Computed values

crystal & symmetry & case & measured & theory & remark & result \\
\hline
Pb$_2$ZrSnO$_6$ (lead zirconium tin oxide) & R3m & at a pressure of 7.5 GPa & - & PBE & doubtful: it includes the strain energy of another functional's geometry & enthalpy with the Fm$\bar{3}$m phase taken as zero -18.02 meV atom⁻¹ \\
In$_6$AsPO$_8$ & P23 & - & - & HSE06@PBE & - & calculated bandgap 0.53 eV \\
Ni-Al compound Ni$_2$Al$_5$ & I4/mmm & under uniaxial strain of +2.4% in the [110] direction, other dimensions fixed & - & PBEsol & - & DOS near E$_F$ (about ±0.2 eV) 0.323 states/eV per atom; longitudinal stress in uniaxial tension (+) or compression (−) 4.551 GPa \\
Ba-Sr-Ga compound BaSrGa$_8$ & C2/m & under uniaxial strain of -1% in the [100] direction & - & PBE & - & unit-cell edge length a 11.63 Å; lattice parameter b 4.654 Å; unit cell dimension c 9.041 Å; mass per unit volume 5.742 g/cm3; average nearest-neighbor distance ⟨d$_{NN}$⟩ 2.789 Å; shortest bond length from Ba to its first coordination sphere 3.502 Å \\
SnGeO$_4$ & Pmn2$_1$ & (001) in-plane biaxial strain of -1.6% & - & PBE & - & strain energy 5.470 meV atom⁻¹; mean in-plane stress (negative in compression) -4.696 GPa \\
In$_2$CdSiO$_6$ & P$\bar{6}$m2 & - & - & PBE+D3(BJ) & - & atomic volume 12.9 Å3/atom \\
B2 MgLi & Pm$\bar{3}$m & - & - & PBE & - & unit-cell edge length a 3.432 Å; mass per unit volume 1.283 g/cm3; average nearest-neighbor distance ⟨d$_{NN}$⟩ 2.973 Å; shortest bond length from Mg to its first coordination sphere 2.973 Å; d$_{max}$ from Mg to its first coordination shell 2.973 Å \\
SrCaVO$_4$ (strontium calcium vanadium oxide) & I4mm & - & - & PBEsol & - & unit-cell edge length a 3.740 Å; unit cell dimension c 12.27 Å; mass per unit volume 4.697 g/cm3; average nearest-neighbor distance ⟨d$_{NN}$⟩ 2.040 Å; shortest bond length from Sr to its first coordination sphere 2.368 Å; d$_{max}$ from Sr to its first coordination shell 2.653 Å \\
In$_4$Se$_3$S & P3m1 & - & - & PBE+D3(BJ) & - & orientationally averaged effective hole mass (harmonic average) 0.153 m_e; G$_{VRH}$ 14.50 GPa; Young's modulus (Voigt–Reuss–Hill average) 37.00 GPa; C$_{11}$ 64.66 GPa; C$_{12}$ 21.38 GPa \\
HfSSe & - & 2D sheet, biaxial in-plane strain ε = +2.4% & - & PW91 & doubtful & VBM depth below vacuum 6.10 eV \\
TiO$_2$ (titanium oxide) & P3$_1$21 & - & TiO2 (P42/mnm): volume = 10.41 Å³/atom (diffraction) & LDA+U & - & atomic volume 20.2 Å3/atom \\
fluorite-type LaH2 & Fm-3m & +0.75% uniaxial strain along [001] & unstrained LaH2 (Fm-3m): band gap = 0 eV (a metal, no gap) & PBE & - & calculated bandgap 0.00 eV \\
CdZn3S3Se & P3m1 & - & - & Stillinger-Weber (force field) & - & atomic volume 21.8 Å3/atom \\
MoSeTe & R3m & - & - & vdW-DF2 & - & B$_0$ 47 GPa \\
MgSiN$_2$ & P3m1 & - & - & r²SCAN & - & formation energy per atom -0.99 eV per atom \\
SnSi$_3$C$_4$ & P$\bar{4}$3m & - & - & MACE-MPA-0 (machine-learned potential) & - & B$_0$ 175 GPa \\
HfSiC2 & P3m1 & - & - & MACE-MPA-0 (machine-learned potential) & - & atomic volume 13.3 Å3/atom \\
SnTiC$_2$ (tin titanium carbide) & R$\bar{3}$m & - & - & LDA & - & DOS near E$_F$ (about ±0.2 eV) 0.199 states/eV per atom; ⟨v$_F$⟩ 5.622 10⁵ m/s \\
Fe-Co-Ni compound FeCo$_4$Ni$_3$ & P$\bar{4}$m2 & - & - & MACE-MPA-0 (machine-learned potential) & - & G$_{VRH}$ 101.2 GPa; Young's modulus (Voigt–Reuss–Hill average) 259.1 GPa; C$_{11}$ 273.3 GPa; C$_{12}$ 151.5 GPa; C$_{13}$ 157.8 GPa; C$_{33}$ 295.7 GPa \\
antiperovskite CdCNi$_3$ & - & - & - & PBE & - & DOS near E$_F$ (about ±0.2 eV) 0.841 states/eV per atom \\
Mn & Im$\bar{3}$m & - & - & RPBE & not the ground state; doubtful: the cell isn't fully relaxed & magnetic moment 0.00 μB/atom \\
MgZnO$_2$ (magnesium zinc oxide) & Cm & ordered Cm structure with 50% unlike-atom pairs & - & PBEsol & - & atomic volume 11.9 Å3/atom \\
beta-BiF$_3$ & - & - & - & PBEsol & doubtful & orientationally averaged effective hole mass (harmonic average) 2.721 m_e \\
Mg$_2$Pt$_3$O$_8$ (magnesium platinum oxide) & R$\bar{3}$m & +3% biaxial (10$\bar{1}$0) strain at constant perpendicular cell length & - & PBEsol & - & strain energy 18.64 meV atom⁻¹; mean in-plane stress (negative in compression) 8.393 GPa \\